| Formula | System | experiment | Theory | Mean atomic volume [Å3/atom] |
|---|---|---|---|---|
| vacancy-ordered double perovskite Cl₆Cs₂Pb | pressure: 3 GPa | Cl6Cs2Pb (Fm-3m) at ambient pressure: volume 31.39 Å³/atom (diffraction) | PET-OMat-S (machine-learned potential) | 29.1 |